First-principles data

Within r2SCAN meta-GGA, Al2GeSe [I-42d, no. 122] (ε_biax = -0.8% in the (001) plane) is found to have a calculated E_g (direct) of 1.730 eV. Within SCAN0, RaAgSCl [P4/nmm] (remark: doubtful: differences from other cells or methods may come from unequal k-meshes, smearings or other settings) is found to have a calculated E_g (direct) of 3.237 eV. ZrPdPb [F-43m] (on the lattice of TiPdPb) was studied in QSGW, where its calculated E_g (direct) equals 1.482 eV. InGaAl8As4P6 [Pm, no. 6] (ε_biax = -0.75% in the (001) plane) was studied in r²SCAN50, where its calculated E_g (direct) equals 4.163 eV. Within PBE0, antifluorite Li2Se [Fm-3m] is found to have a calculated E_g (direct) of 5.172 eV. LiBa4Ta3O12 [Im-3m, no. 229] was studied in GW (G0W0@r²SCAN), where its calculated E_g (direct) equals 4.795 eV and its median photon energy of the optical transitions equals 10.43 eV. GeSiO3 [Pm-3m, no. 221] was studied in HSEsol, where its calculated E_g (direct) equals 3.429 eV and its median photon energy of the optical transitions equals 7.119 eV. CaInBr3 [R3m, no. 160] was studied in GW (G0W0@r²SCAN), where its calculated E_g (direct) equals 5.744 eV. Within DFT-LDA, ordered RuGe0.5Si0.5 [P2_1, no. 4] (remark: doubtful: the gap is so narrow that the bands may be crossed or inverted) is found to have a calculated E_g (direct) of 0.247 eV. Experiment gives RuGe0.5Si0.5 (alloy, P213) a band gap of 0.2 eV (electrical transport). C8O4Se2 [Pnnm, no. 58] was studied in HSE06+D3 (remark: doubtful: it relaxed to a cell whose proportions differ from the given one's by over 8%), where its calculated E_g (direct) equals 2.219 eV. ZrTeF2 [Pmmn, no. 59] (at the lattice parameters of ThTeF2) was studied in HSE06 hybrid DFT, where its calculated E_g (direct) equals 0.761 eV and its median photon energy of the optical transitions equals 3.072 eV. Within PBE0, PoBiBr [P3m1, no. 156] (uniaxial strain ∥ [11-20]: +1%) is found to have a calculated E_g (direct) of 1.698 eV and a median photon energy of the optical transitions of 4.158 eV.